Crystal  Space group  Case  observed  Theory  Remark  Result
rhombohedral cesium iodate (CsIO₃)  #160  -  volume 20.37 Å³/atom (296 K, diffraction)  revTPSS  -  mean atomic volume 21 Å³/atom
B2 TmZn  -  -  -  revTPSS  -  E_f -0.3 eV/atom
rock-salt EuTe  Fm-3m  -  ordered moment 6.94 μB (NaCl type, for Eu, extrapolated to 0 K)  HSEsol  -  spin magnetic moment of Eu 6.95 Bohr magnetons
trigonal iron(II) bromide (FeBr₂)  #164  -  ordered moment 4.4 μB (hexagonal, for Fe, neutron diffraction)  BLYP  it relaxed far from the starting structure  spin magnetic moment of Fe 3.49 Bohr magnetons
V₂CAs MAX phase  -  -  -  vdW-DF3-opt2  -  mean atomic volume 12 Å³/atom
BaFeSi4O10  P4/ncc  -  -  optB88-vdW  -  shear modulus (isotropic average) 26.4 GPa; E (polycrystalline average) 71.8 GPa; isotropic Poisson's ratio 0.362; elastic stiffness c11 146 GPa; elastic stiffness c12 94.8 GPa; elastic stiffness c13 60.1 GPa
cubic Er₂CdS₄  #227  on the r2SCAN structure  band gap 1.8 eV (spinel)  r2SCAN with independent particles and HSE06's gap, where absorption reaches 1 per μm  4f levels left out  computed optical gap 2.40 eV
C15 cerium dialuminide  -  -  ordered moment 0.89 μB (for Ce, maximum value in modulated-moment structure)  r2SCANh  -  spin magnetic moment of Ce 1.11 Bohr magnetons